First-principles data

* Ba3HfTi2O9 (Cmmm), -2% uniaxial strain along [100]: DFT-PBE length of lattice vector a 5.659 Å, cell parameter along the b axis 17.39 Å, c 4.131 Å, crystallographic density Dx 6.784 g/cm3, average nearest-neighbor distance 2.170 Å, shortest center-to-vertex distance in the Hf coordination polyhedron 2.065 Å
* Ni3Fe (I4/mmm, #139): PET-OMat-S (machine-learned potential) ΔHf -0.07 eV/atom
* Zr2S2SeTe (P3m1): r²SCAN+rVV10 electronic DOS in a window of about ±0.2 eV centered on the Fermi energy 0.161 states/eV per atom
* NbW2Al (Fm-3m, #225): DFT-PBE (remark: without LO-TO splitting) ω_max(Γ) 305 1/cm
* GeBi2Te4, 2D form, both in-plane lattice constants changed by +1%: DFT-PBEsol min. optical phonon freq. at Γ (imag. as negative) 31.14 1/cm
* Ga6P4AsSb (Cm, #8): revPBE (remark: doubtful: the gap is so narrow that the bands may be inverted) orientationally averaged effective hole mass (harmonic average) 0.133 m_e
* WMoS2Se2, 2D form, +0.8% uniaxial strain along the shortest lattice vector: DFT-r2SCAN strain energy Es 0.657 meV per atom, in-plane uniaxial stress (+ tensile, − compressive) 0.986 N/m
* Sn4Ge3Si3 (Imm2), -1.5% uniaxial strain along [001]: DFT-PBE (remark: doubtful) electronic DOS in a window of about ±0.2 eV centered on the Fermi energy 0.074 states/eV per atom
* ZrVSiN (R3m): DFT (LDA) min. optical phonon freq. at Γ (imag. as negative) 178.5 1/cm
* InTe (P63/mmc), -3.6% biaxial strain in the (0001) plane: PBEsol+D3(BJ) cell volume per atom 31.5 A^3/atom; vs experiment: unstrained InTe (Fm-3m): volume 29.22 Å³/atom (diffraction)
* Cd2SeTe (R3m, #160), +2% biaxial strain parallel to (0001): bond-order (force field) strain energy Es 6.348 meV per atom, mean in-plane stress (negative in compression) 1.601 GPa
* PbZrO3 (Amm2, #38), -1.5% biaxial strain parallel to (100): RPBE strain energy Es 4.709 meV per atom, mean in-plane stress (negative in compression) -3.044 GPa
* SiO2 (C2, #5), +2% biaxial strain parallel to (001): GLLB-SC calculated Eg^dir 9.942 eV; vs experiment: unstrained SiO2 (P42/mnm): optical gap 8.75 eV (single crystal, 290 K, optical absorption threshold)
* Ru2Si (Pnma, #62): DFT-PBEsol crystallographic density Dx 9.909 g/cm3, average nearest-neighbor distance 2.436 Å, length of lattice vector a 5.234 Å, cell parameter along the b axis 3.991 Å, c 7.388 Å, average distance from the Ru site to its 13 nearest neighbors 2.689 Å; vs experiment: density 9.75 g/cm³ (orthorhombic)
* ZrRuNiSi2 (I-4m2, #119): PET-OMat-S (machine-learned potential) single-crystal elastic constant C44 78.02 GPa, Poisson's ratio (Hill) 0.301, vL (polycrystal) 6.364 km s⁻¹, transverse elastic wave velocity in the polycrystal 3.394 km s⁻¹, Debye temperature (elastic) 460.7 K
* Ta2MoCo9 (R3m, #160): MACE-MPA-0 (machine-learned potential) cell volume per atom 12.0 A^3/atom